## rhombohedral LiNaClBr [R3m], +1.5% biaxial strain in the (0001) plane
LDA (VWN) results
calculated energy gap: 4.1 eV

## hexagonal AlGa3B4N4P4 [P-6m2], +3% biaxial strain in the (0001) plane, other dimensions held
HSE06@PBE results
remark: doubtful: the k-points may have missed a band edge, or a crossing of bands
calculated energy gap: 0.6 eV

## CdZnO2 [P3m1]
HSE06 results
calculated energy gap: 1.0 eV

## trigonal MgCdZnO3 [P3m1], +1% biaxial strain in the (0001) plane
revPBE+D3(BJ) results
calculated energy gap: 0.2 eV

## trigonal Ge2Au2Te5 [P-3m1], on the lattice of Ge2Ga2Te5
HSE06 results
calculated energy gap: 0.0 eV

## orthorhombic ScAuSTe [Pmm2]
LDA results
remark: doubtful: the gap is so narrow that the bands may be crossed or inverted
calculated energy gap: 0.1 eV

## Ti2PtAu [P4/mmm], on the lattice of Ti2PtCu
SCAN results
calculated energy gap: 0.0 eV

## Al4PSb3 [Pmm2], +2% biaxial strain in the (001) plane
PBE0 results
calculated energy gap: 2.0 eV

## Sn3Ge3Si2 [P3m1], at 6 GPa
HSE06 results
remark: doubtful: the step to a band edge, which was taken from another method's bands, may not hold here
calculated energy gap: 0.0 eV

## monoclinic InGa5P3As3 [Pm], +2% uniaxial strain along [001]
PBEsol results
calculated energy gap: 0.5 eV

## monoclinic Ga2Te3 [Cc]
HSE06@PBE results
remark: doubtful
calculated energy gap: 1.3 eV
experimental value: Ga2Te3 (F-43m): band gap 1.1 eV (298 K)

## hexagonal MnSe [P6_3/mmc]
PBE results
calculated energy gap: 0.0 eV
experimental value: MnSe (NaCl type, Fm-3m): band gap 2.5 eV

## Cd2SnMgO4 [Pmm2], +1.6% biaxial strain in the (001) plane, other dimensions held
PBE0@PBE results
calculated energy gap: 2.2 eV

## ilmenite-type MgGeO3 [R-3]
PBE+D3(BJ) results
calculated energy gap: 3.5 eV
experimental value: MgGeO3 (Pbca): optical gap 5.68 eV (polycrystal, 295 K, diffuse reflectance)

## monoclinic Co5Pd3 [C2/m], -3% uniaxial strain along [010]
PBEsol results
calculated energy gap: 0.0 eV

## B2 NaBr
HSE06@PBE results
calculated energy gap: 4.1 eV
experimental value: NaBr (Fm-3m): band gap 7.1 eV